DFT results

formula; space group; case; expt.; functional; result
trigonal Pb4Si7C; P3m1; -; -; DFT (PBEsol); ΔEf 0.69 eV per atom
rhombohedral InSiP; R3m; -; -; r2SCAN meta-GGA; volume 23.7 Å^3/atom
MnPtNi2; P4/mmm; -; -; DFT (PBEsol); volume 12.1 Å^3/atom
orthorhombic triuranium octoxide; Cmmm; relaxed from Cmmm; U3O8 (C222): volume 15.08 Å³/atom (diffraction); rVV10+U; volume 16.2 Å^3/atom
AgZn5; P-62m; -; -; DFT-LDA; lowest optical phonon frequency at Γ (imaginary shown as negative) 125.7 cm-1
RhCu5; C2/m; -; -; r2SCAN meta-GGA; D(E) averaged from about 0.2 eV below to about 0.2 eV above EF 0.443 states/eV per atom
monoclinic MnSn2Se3S3; Cm; -; -; DFT-LDA; magnetization M 0.33 μB/atom
orthorhombic zirconium silicate; Cmmm; -; -; HSE06 hybrid DFT; computed min. direct gap 3.033 eV